Task: estimate the r²SCAN+U shifted to the HSE06 gap result for Ca1 O6 V4 (#11).
Answer: refractive index at long wavelengths 3.22, electronic permittivity 10.4, birefringence at long wavelengths 1.757, birefringence at 589 nm 1.951, onset of direct absorption at 1 per μm 0.68 eV and theoretical onset above band gap 0.18 eV

Q: What does r2SCAN give for Ca2 Ga3 Ni1 (#8)?
A: The width of hyperbolic range is 0.00 eV and the mean interband ε2 from 800 to 2500 nm is 34.

Q: What does r2SCAN give for Al16 La2 Ni9 (#71)?
A: The unscreened plasma energy of free electrons is 4.02 eV, the least unscreened plasma energy over polarisations is 2.36 eV, the lowest plasmon is 15.67 eV, the sunlight absorbed by an opaque piece is 41 %, the daylight through a 10 nm film is 25 % and the width of hyperbolic range is 0.00 eV.

Q: What does r2SCAN give for B1 Hf2 Pd2 Rh4 (#139)?
A: The elastic constant (C11) is 374 GPa, the elastic constant (C12) is 130 GPa, the elastic constant (C13) is 178 GPa, the elastic constant (C33) is 331 GPa, the elastic constant (C44) is 94.6 GPa and the elastic constant (C66) is 76.0 GPa.

Q: What does r²SCAN+rVV10 give for SbNS (P21/c)?
A: The mean Bader charge (Sb) is 0.84 e, the mean Bader charge (N) is -0.02 e and the mean Bader charge (S) is -0.82 e.

Task: estimate the r²SCAN+rVV10 result for Br4 Cu1 K2 Tl1 (#63).
Answer: volume 31.7 Å³/atom

Q: What does HSE06 give for Cs3 Cu2 I5 (#62)?
A: The theoretical band gap is 3.86 eV.
Experimentally, it has an optical gap of 4.25 eV (as the lowest-energy peak, at 10 K, by photoluminescence excitation spectroscopy, on a single crystal).

Q: What does r2SCAN give for Bi1 Cu2 Pd9 (#123)?
A: The absorption of a small sphere in water (400 to 700 nm) is 16 μm²/μm³ and the absorption of a small sphere in water (700 to 1350 nm) is 3.4 μm²/μm³.

Task: estimate the r2SCAN result for Au2 In1 Th1 (#225).
Answer: elastic constant (C11) 140 GPa, elastic constant (C12) 96.1 GPa and elastic constant (C44) 20.9 GPa

Task: estimate the r²SCAN shifted to the HSE06 gap result for Y₂(CN₂)₃ (yttrium cyanamide) (#12).
Answer: refractive index at 589 nm (along b) 1.80, refractive index at 589 nm (at 4° from a) 1.85 and refractive index at 589 nm (nearly perpendicular to the ab plane) 2.64

Q: What does r²SCAN+U give for BaVO(H₂PO₄)(PO₄)·H₂O (#14)?
A: The theoretical band gap is 2.21 eV.

Q: What does r2SCAN give for Mn2Sb3 (R-3c)?
A: The plasma frequency is 1.73 eV, the rms Fermi velocity is 2.50 ×10⁵ m/s, the resistivity times mean free path is 46.6 ×10⁻¹⁶ Ω m², the lowest plasma frequency is 1.71 eV, the highest plasma frequency is 1.78 eV and the resistivity times mean free path along best axis is 43.7 ×10⁻¹⁶ Ω m².

Task: estimate the r²SCAN+rVV10 result for Ca8Bi4H2O (I4/mmm).
Answer: electrons per atom (filled shells, H 1s) 1.6 and band centre from the valence band top (filled shells, H 1s) -4.44 eV

Task: estimate the r2SCAN result for Y2ScZn (Imm2) (remark: metallic, and in good metals electrons carry most of the heat).
Answer: bulk over shear modulus 1.49, longitudinal sound speed 4.65 km/s, transverse sound speed 2.77 km/s, mean sound speed 3.07 km/s, Debye temperature 309 K and minimum lattice thermal conductivity 0.65 W/(m K)

Task: estimate the r²SCAN+rVV10 result for Ag1 Ba1 Sb2 Zn1 (#119).
Answer: electrons per atom (filled shells, Ba 5p) 6.0, band centre from the Fermi level (filled shells, Ba 5p) -13.92 eV, electrons per atom (filled shells, Ag 4d) 9.8, band centre from the Fermi level (filled shells, Ag 4d) -4.97 eV, electrons per atom (filled shells, Zn 3d) 10 and band centre from the Fermi level (filled shells, Zn 3d) -7.54 eV

Q: What does r2SCAN give for Ag2 Ba6 Pd1 Rh1 (#14)?
A: The field gradient Vzz (Ag) is 2.90 ×10²¹ V/m² and the field gradient's asymmetry (Ag) is 0.46.